Simulation summary

Within PBEsol+SOC, Hf4RuAlC2 (P-6m2) is found to have a calculated band-gap energy of 0.0 eV. Sr3C (Cmme) (at 1.5 GPa) was studied in N12, where its calculated band-gap energy equals 0.0 eV. Within WC, Sn3SeTe2 (Immm) is found to have a calculated band-gap energy of 0.0 eV. Within HSE12s, InAlTeS2 (Cm) is found to have a calculated band-gap energy of 1.1 eV. Li4Cu3 (I4/mmm) was studied in HSE06 hybrid DFT, where its calculated band-gap energy equals 0.0 eV. Rb2CdZnF6 (Fm-3m) was studied in optB88-vdW, where its calculated band-gap energy equals 3.6 eV. Within BEEF-vdW, ZrNb9 (P4/mmm) is found to have a calculated band-gap energy of 0.0 eV. YCu2BiO2Se2 (Cm) was studied in M11, where its calculated band-gap energy equals 6.8 eV. Within r2SCAN meta-GGA, hexagonal Ga<sub>2</sub>Al<sub>2</sub>BaO<sub>7</sub> (P6<sub>3</sub>/m) (at 6 GPa) is found to have a calculated band-gap energy of 5.0 eV. tetragonal Zn<sub>3</sub>Pb<sub>3</sub>S<sub>2</sub>Te<sub>4</sub> (P4mm) was studied in HSE06 hybrid DFT, where its calculated band-gap energy equals 0.0 eV. trigonal IrTa<sub>2</sub>O<sub>6</sub> (P-3m1) was studied in PBEsol+U, where its calculated band-gap energy equals 0.0 eV. Within r2SCAN meta-GGA, triclinic Ga<sub>3</sub>In<sub>3</sub>N<sub>3</sub>PAs<sub>2</sub> (P1) is found to have a calculated band-gap energy of 0.0 eV. orthorhombic Cu<sub>2</sub>Mn (Pnma) (cell parameters taken from MnPt<sub>2</sub>) was studied in DFT (PBEsol), where its calculated band-gap energy equals 0.0 eV. Within AM05, monoclinic GaSr<sub>2</sub>P<sub>2</sub>O<sub>8</sub>F<sub>2</sub> (P2<sub>1</sub>/c) (+1.5% (001) biaxial strain) is found to have a calculated band-gap energy of 0.0 eV. trigonal Al<sub>2</sub>ScLaO<sub>6</sub> (P-3m1) (ε_[11-20] = +1.5%, uniaxial) was studied in GW (G0W0@r2SCAN), where its calculated band-gap energy equals 5.4 eV. monoclinic Zn<sub>5</sub>SnS<sub>2</sub>Se<sub>4</sub> (C2/m) was studied in DFT-LDA, where its calculated band-gap energy equals 0.0 eV. triclinic CdZnCu<sub>4</sub>Si<sub>2</sub>S<sub>4</sub>Se<sub>4</sub> (P1) (ε_[010] = -1%, uniaxial) was studied in HSE06 hybrid DFT, where its calculated band-gap energy equals 1.9 eV. Within MGGAC, Hf2TeOH2Br2 (Pm) is found to have a calculated band-gap energy of 1.7 eV. NpSi (P21/m) (+1.5% biaxial strain in the (100) plane) was studied in HSE06 hybrid DFT, where its calculated band-gap energy equals 0.0 eV. Within HSE12, tetragonal InFe<sub>5</sub>Mn<sub>2</sub> (I4/mmm) (cell parameters taken from Mn<sub>2</sub>Fe<sub>5</sub>Al) (remark: doubtful: the cell isn't fully relaxed) is found to have a calculated band-gap energy of 0.0 eV. Within r2SCAN meta-GGA, HfTiMo2O10 (P-1) (+0.8% uniaxial strain along [001]) is found to have a calculated band-gap energy of 2.6 eV. Within HSE06 hybrid DFT, orthorhombic Pd<sub>2</sub>V<sub>2</sub>GeSi (Pmc2<sub>1</sub>) is found to have a calculated band-gap energy of 0.0 eV. Within HSE06 hybrid DFT, tetragonal CuZn<sub>7</sub>O<sub>8</sub> (P4/mmm) (remark: doubtful) is found to have a calculated band-gap energy of 1.2 eV. TaWN2 (P-6m2) (-3.6% biaxial strain in the (0001) plane, other dimensions held) was studied in DFT-LDA, where its calculated band-gap energy equals 0.0 eV. Within PBEsol+DMFT, Pb3Ni2S5 (Cmmm) is found to have a calculated band-gap energy of 0.0 eV. monoclinic C<sub>3</sub>H<sub>6</sub>S (P2<sub>1</sub>/c) was studied in r2SCAN+D3(BJ), where its calculated band-gap energy equals 2.1 eV. Within r2SCAN+SOC, A15 V3Sn (Pm-3n) (-1% biaxial strain in the (111) plane) is found to have a calculated band-gap energy of 0.0 eV. Experimentally, unstrained V3Sn (Pm-3n) has a band gap of 0 eV (a metal, no gap). Within PBE0, monoclinic CuGeF<sub>4</sub> (C2/c) is found to have a calculated band-gap energy of 3.5 eV. cubic Ni<sub>2</sub>GeS<sub>4</sub> (Fd-3m) ((001) plane strained biaxially by +3%, remaining dimensions unchanged) was studied in HSE06 hybrid DFT, where its calculated band-gap energy equals 0.0 eV. orthorhombic Ni<sub>3</sub>Te<sub>2</sub> (Cmcm) was studied in PBEsol+DMFT, where its calculated band-gap energy equals 0.0 eV. Within HSE06 hybrid DFT, Nb4Mo2Si3Ge (Amm2) is found to have a calculated band-gap energy of 0.0 eV. hexagonal SnPbAg<sub>2</sub>O<sub>4</sub> (P-6m2) was studied in HSE06@PBE, where its calculated band-gap energy equals 0.8 eV.